Simulation summary

With AM05, we obtain for a neutral K vacancy defect (VK) in AlK2F5 in P4/mmm (vs. pure elements, 32 atoms/cell) (remark: doubtful: it includes the strain energy of another functional's geometry) a formation energy of 6.78 eV.

Calculations on NiCuAl3 in P-3m1 with SevenNet-l3i5 (machine-learned potential) yield a lowest ω_opt(Γ) (< 0 if imaginary) of 75.36 cm-1.

With r2SCAN+D3(BJ), we obtain for Mo3NbSe8 in Pmm2 a DOS near EF (about ±0.4 eV) of 0.257 states/eV per atom.

Calculations on a Cd-for-B substitution (CdB) in calcite-type GaBO3 (1-in-8 replacement) with SevenNet-l3i5 (machine-learned potential) yield a substitution energy of 7.82 eV.

With SCAN, we obtain for Cd substituting for Sb (5-fold site) in a sheet of Sb2S3 (25% Cd) (remark: doubtful) a work function φ of 5.37 eV.

Calculations on the (001) surface of La2SO6 in C2/c (16.1 Å film) with PET-OMAD-S (machine-learned potential) yield a specific surface energy of 0.49 J/m^2.

Calculations on a FeMn(110) slab in Pm-3m (5.9-Å-thick slab) with r²SCAN yield a computed electronic band gap of 0.00 eV.

With PET-MAD-S 1.6 (machine-learned potential), we obtain for InAl2N2P in P3m1 a ΔHf of -0.59 eV atom⁻¹.

With PBE, we obtain for a PtSb2(10-10) slab in P-3m1 (10.4-Å-thick slab) a work function φ of 4.44 eV.

With PBEsol, we obtain for Ta2VScO8 in Imm2 a maximum local spin moment of 1.680 Bohr magnetons and a ΔH_mix relative to VTaO4 (I41md) and ScTaO4 (I41md) of 23.88 meV atom⁻¹.

Calculations on a Pd2SiGe(010) slab in Pmc2_1 (6.2-Å-thick slab) with SevenNet-0 (machine-learned potential) yield a specific surface energy of 1.24 J/m^2.

Calculations on a neutral Zr vacancy (site 1 of 2) in Zr2GeSiO8 in I-4 (24-atom cell, from the pure elements) with SevenNet-l3i5 (machine-learned potential) yield a formation energy of 16.13 eV.

Calculations on Ni8GeSi3 in Pm with PBEsol yield a lattice parameter a of 4.956 Å, a unit-cell parameter b of 3.720 Å and a c of 7.050 Å.

With r2SCAN0, we obtain for HgAgTeI in Pmma a computed electronic band gap of 2.97 eV.

Calculations on NbTiSrBaO6 in F-43m with r²SCAN (remark: doubtful: it includes the strain energy of another functional's geometry) yield a ΔHf of -3.31 eV atom⁻¹.

Calculations on Al10MoW in P312 with vdW-DF-cx yield a DOS near EF (about ±0.4 eV) of 0.194 states/eV per atom.

With PBEsol, we obtain for a Pb-for-Al substitution (PbAl) in AlLiS2 in R3m (1-in-7 replacement) a lattice parameter a of 3.788 Å, a c of 19.50 Å, an average bond length at the dopant site (4 nearest neighbors) of 2.758 Å and a change in cell volume per atom of 3.734 %.

With PBEsol, we obtain for a neutral Ge vacancy (site 2 of 3) in SiGe3 in P-6m2 (32-atom cell) a computed electronic gap between occupied and empty levels of 0.000 eV.

With PBEsol, we obtain for Co12IrFe in R-3 a computed electronic band gap of 0.00 eV.

With PBE, we obtain for a VNbO5(010) slab in Cm (9.3-Å-thick slab) a conduction band minimum below the vacuum level of 5.00 eV.

With HSE06, we obtain for a Pb-for-vanadium substitution (Pb(V)) in VTiO3 in R3c (25% Pb-doped) (remark: not the ground state) a computed width of the largest electronic gap close to EF of 1.131 eV, a computed electronic gap between occupied and empty levels of 1.131 eV, a net μ_spin per cell of 9 Bohr magnetons and a maximum local spin moment of 2.516 Bohr magnetons.

With PBE, we obtain for a Te-for-As substitution (TeAs) (site 2 of 5) in Al2Ga4As5Sb in P3m1 (1-in-15 replacement) (remark: doubtful) a substitution energy of 0.76 eV.

With rev-vdW-DF2, we obtain for a neutral S-on-Sn antisite in 2H-SnS2 in P-3m1 (under +1% of biaxial strain in the (0001) plane, 27-atom cell, Sn-rich) (remark: doubtful: it includes the strain energy of another functional's geometry) a formation energy of 3.59 eV.

When Al3GaN4 (alloy, P63mc) is measured, the band gap is 5.2 eV (film, doped, 295 K, photoluminescence). Calculations on Al3GaN4 in P-43m with PBEsol yield a computed width of the largest electronic gap close to EF of 3.311 eV and a computed electronic gap between occupied and empty levels of 3.311 eV.

With r²SCAN, we obtain for scacchite (MnCl2) (remark: not the ground state) a computed electronic band gap of 2.72 eV.

Calculations on a Sn2Au(111) slab in Fm-3m (3.9-Å-thick slab) with WC yield a DOS near EF (about ±0.2 eV) of 0.567 states/eV per atom.

With PBE, we obtain for a Bi2Ba2O2Se3(010) slab in C2/m (6.2-Å-thick slab) (remark: doubtful: it includes the strain energy of another functional's geometry) a specific surface energy of 0.76 J/m^2.

Calculations on a thin (110)-oriented layer of CdAu2Ca (t ≈ 7 Å, outermost Ca atoms replaced with Mg) with LDA (remark: doubtful) yield a DOS near EF (about ±0.2 eV) of 0.352 states/eV per atom.

With PBE+D3(BJ), we obtain for In5GaSe6 in Cm a me* of 0.07 mₑ.

Calculations on a Cl-for-N substitution (ClN) in NbN in P-3m1 (1-in-18 replacement) with PBEsol yield a substitution energy of 3.23 eV.

With PBEsol, we obtain for a GaScN2(11-20) slab in P3m1 (10.2-Å-thick slab) a conduction band minimum below the vacuum level of 2.28 eV.

Calculations on a Zn-for-Al substitution (ZnAl) (site 1 of 2) in D022 Al3Ta in I4/mmm (6.67% Zn-doped) with PBEsol yield a DOS near EF (about ±0.4 eV) of 0.211 states/eV per atom.